{"formula": "Ga2CrGeO8", "sg": "Amm2", "xc": "r²SCAN", "atomic volume [A^3/atom]": 11.3}
{"formula": "CaHf11N16Rb2", "sg": "C2/m", "xc": "r²SCAN", "atomic volume [A^3/atom]": 15.1}
{"formula": "HLa2LiO3", "sg": "Immm", "xc": "r²SCAN", "atomic volume [A^3/atom]": 12.4}
{"formula": "CuPtRh2", "sg": "R3m", "xc": "r²SCAN", "atomic volume [A^3/atom]": 13.7}
{"formula": "AlLi", "sg": "Pm-3m", "xc": "r2SCAN+rVV10", "atomic volume [A^3/atom]": 15.2}
{"formula": "Cl6Na3Y", "sg": "Fddd", "experiment": "Cl6Na3Y (P21/c): volume 25.23 Å³/atom (293 K, diffraction)", "xc": "r2SCAN+rVV10", "atomic volume [A^3/atom]": 25.2}
{"formula": "LiMgPd", "sg": "Cmmm", "case": "non-spin-polarized", "xc": "r²SCAN", "atomic volume [A^3/atom]": 15.8}
{"formula": "ThCu2P2", "sg": "P-3m1", "experiment": "volume 18.18 Å³/atom (diffraction)", "xc": "r2SCAN+rVV10", "atomic volume [A^3/atom]": 17.9}